Computed values

## rhombohedral ZnBa₃Se₄ (space group R3̄c, No. 167)
TASK results
computed VBM–CBM gap: 3.15 eV

## D019 InNi₃, 4 GPa
r²SCAN results
computed VBM–CBM gap: 0.00 eV
experiment: InNi3 (P63/mmc) at ambient pressure: band gap = 0 eV (a metal, no gap)

## tetragonal Ir₂SrSi₂ (space group I4/mmm, No. 139), uniaxial strain ε = -3% along [100]
HSEsol results
computed VBM–CBM gap: 0.00 eV

## monoclinic Zn₂RbBr₅ (space group C2, No. 5)
GGA-PBEsol results
computed VBM–CBM gap: 3.39 eV

## tetragonal Hf₂CN (space group I4₁/amd, No. 141)
GGA-PBEsol results
computed VBM–CBM gap: 0.00 eV

## trigonal AlNiTlF₆ (space group P312, No. 149)
GGA-PBEsol results
computed VBM–CBM gap: 1.58 eV

## monoclinic HfSiGe₂O₈ (space group C2/m, No. 12)
HSE results
computed VBM–CBM gap: 4.37 eV

## monoclinic Fe₂Y₄Cd₃ (space group P2/m, No. 10), moments aligned ferromagnetically
GGA-PBEsol results
computed VBM–CBM gap: 0.00 eV